First-principles data

Task: estimate the DFT (LDA) result for hexagonal WO3 in P6/mmm (at 6 GPa).
Answer: calculated E_g 0.6 eV
Experimentally, WO3 (P6/mmm) has a band gap of 2.81 eV (nanostructure, UV-vis diffuse reflectance).

Q: What does DFT-PBE give for omega-phase Ti (4 GPa) (remark: without LO-TO splitting)?
A: The highest Γ-point phonon frequency is 227 cm^-1.

Task: estimate the DFT (LDA) result for NiWMoAl in F-43m.
Answer: heat of formation 0.1 eV atom⁻¹

Task: estimate the DFT-PBEsol result for a sheet of TiNBr.
Answer: conduction band minimum below the vacuum level 5.8 eV

Q: What does DFT-PBE give for scheelite LaNbO4?
A: The lattice constant a is 5.429 angstrom, the c lattice constant is 11.72 angstrom, the mass density is 5.686 g/cc and the average nearest-neighbor distance ⟨d_NN⟩ is 1.982 angstrom.
In the lab, LaNbO4 (monoclinic, C2/c) shows a density of 5.906 g/cm³ (powder, X-ray density, XRD unit cell).

Task: estimate the SCAN result for MnW in Cmm2.
Answer: N(E) within ~0.2 eV of E_F 0.789 states/eV per atom, spin polarization near E_F 31.15 % and largest atomic spin magnetic moment 1.989 Bohr magnetons

Task: estimate the DFT-PBEsol result for a two-dimensional structure of CdI2 (+2% equibiaxial in-plane strain).
Answer: conduction band minimum below the vacuum level 3.9 eV

Task: estimate the LAK result for HfSnO4 in R-3m.
Answer: calculated direct band gap 3.710 eV

Q: What does rev-vdW-DF2 give for CuGaO2 in R3m?
A: The V/N is 12 Å³/atom.
Experimentally, CuGaO2 (R-3m) has a volume of 11.32 Å³/atom (diffraction).

Q: What does DFT-PBEsol give for CuTaTe3 in Amm2?
A: The heat of formation is 0.1 eV atom⁻¹.

Task: estimate the rev-vdW-DF2 result for AlAs2B3N2 in Pmm2.
Answer: hole conductivity effective mass (directional harmonic mean) 0.306 mₑ

Task: estimate the DFT (LDA) result for HfO8Si2Zr in Cmm2 (remark: doubtful: it includes the strain energy of another functional's geometry).
Answer: heat of formation -3.3 eV atom⁻¹

Task: estimate the PW91 result for ordered Ta0.5Nb0.5N in Ama2.
Answer: calculated E_g 0.0 eV

Task: estimate the DFT-PBE result for S6Ta2W in Cm (+2.25% equibiaxial strain in (001)).
Answer: N(E) within ~0.2 eV of E_F 0.544 states/eV per atom

Task: estimate the DFT-PBEsol result for LaBO3 in Pnma (at 6 GPa).
Answer: lattice constant a 5.607 angstrom, lattice parameter b 5.031 angstrom, c lattice constant 8.161 angstrom, mass density 5.705 g/cc, average nearest-neighbor distance ⟨d_NN⟩ 1.577 angstrom and shortest center-to-vertex distance in the B coordination polyhedron 1.369 angstrom
As measured, LaBO3 (Pnma) has a = 5.874, b = 5.109, c = 8.258 Å (296 K, diffraction, on the paper's own axes). As measured, LaBO3 (high-temperature monoclinic, P21/m) at ambient pressure has a density of 5.06 g/cm³ (directly measured density).

Task: estimate the DFT-PBE result for ordered In0.5Al0.5Sb in P-4m2 (-2.25% equibiaxial strain in (001)).
Answer: lattice constant a 4.439 angstrom, c lattice constant 6.558 angstrom, mass density 4.950 g/cc, average nearest-neighbor distance ⟨d_NN⟩ 2.727 angstrom, shortest center-to-vertex distance in the Al coordination polyhedron 2.694 angstrom and longest Al–X distance (X = first-shell neighbor) 2.694 angstrom